Computed values

* TaV3H4 (C2/m): r2SCAN formation energy -0.2 eV per atom
* RaTaO3 (Pm-3m, no. 221): r2SCAN formation energy -3.0 eV per atom
* BaPb4Se5 (I4/mmm): r²SCAN+rVV10 formation energy -1.0 eV per atom
* Nd2WO6 (P2_12_12_1, no. 19): r2SCAN formation energy -3.2 eV per atom; vs lab value: Nd2WO6 (C2/c): formation enthalpy = -2831 kJ/mol
* LiBe2F5 (C2, no. 5): r²SCAN+rVV10 formation energy -3.4 eV per atom
* NaBrF4 (I4/mcm, no. 140): r²SCAN+rVV10 formation energy -1.7 eV per atom
* TaSeCl3 (Cmce, no. 64): r²SCAN+rVV10 formation energy -1.3 eV per atom
* Li3CuGeS4 (P-42m, no. 111): rev-vdW-DF2 formation energy -0.8 eV per atom
* CuBeP (P6_3mc, no. 186): HSE06 formation energy -0.2 eV per atom
* Rb6(TeO3)TeF2 (R3m, no. 160): r2SCAN formation energy -1.9 eV per atom
* ThIrSi (P4/nmm, no. 129): r2SCAN formation energy -0.9 eV per atom
* Na3BF6 (Fm-3m, no. 225): r²SCAN+rVV10 formation energy -2.8 eV per atom
* TlPSe2S (Immm, no. 71): r²SCAN+rVV10 formation energy -0.3 eV per atom
* ThPd3 (I4/mmm): r2SCAN formation energy -0.9 eV per atom; vs lab value: ThPd3 (P63/mmc): formation enthalpy = -344 kJ/mol (give or take 0.033, by high-temperature direct synthesis calorimetry)
* TlF (Cmcm): r²SCAN+rVV10 formation energy -1.9 eV per atom; vs lab value: TlF (Pbcm): formation enthalpy = -324.7 kJ/mol, or -1.683 eV/atom (298 K)
* K2PbGeI6 (Pc): r2SCAN formation energy -1.0 eV per atom
* Li4Pb7 (Immm, no. 71): r²SCAN+rVV10 formation energy -0.2 eV per atom
* MoTeS (P6_3mc, no. 186): HSE06+D3 formation energy -0.6 eV per atom
* L12 YAl3: PBE formation energy -0.4 eV per atom; vs lab value: YAl3 (P63/mmc): formation enthalpy = -185.6 kJ/mol (Calvet calorimetry)
* LaCuGeTe2Se (Cmcm, no. 63): r²SCAN+rVV10 formation energy -0.9 eV per atom
* Na2LiCrF6 (Fm-3m): r²SCAN+U formation energy -3.1 eV per atom
* Ba2OIF (Cmme, no. 67): r²SCAN+rVV10 formation energy -3.1 eV per atom
* CaMoTeO6 (P-42_1m, no. 113): r²SCAN+rVV10 formation energy -2.2 eV per atom
* wurtzite-stannite Cu2CdGeS4 (Pmn21): r2SCAN formation energy -0.5 eV per atom
* Y2MgGe2 (P4/mbm, no. 127): PBE formation energy -0.8 eV per atom
* TlAl2AsSe6 (P1, no. 1): r²SCAN+rVV10 formation energy -0.6 eV per atom
* YAl2SbS6 (Pm, no. 6): r²SCAN+rVV10 formation energy -1.2 eV per atom
* Ir4CdB3 (Pmmm, no. 47): r2SCAN formation energy -0.3 eV per atom
* wurtzite-derived Zn3MoN4: r2SCAN formation energy -0.3 eV per atom
* TlGeClF2 (P2_1/m, no. 11): r²SCAN+rVV10 formation energy -1.8 eV per atom
* CaSiBr (P-3m1, no. 164): LDA formation energy -1.2 eV per atom
* delta′-Ti2N: r2SCAN formation energy -1.4 eV per atom; vs lab value: Ti2N (P42/mnm): formation enthalpy = -397.4 kJ/mol (handbook value quoted as experimental)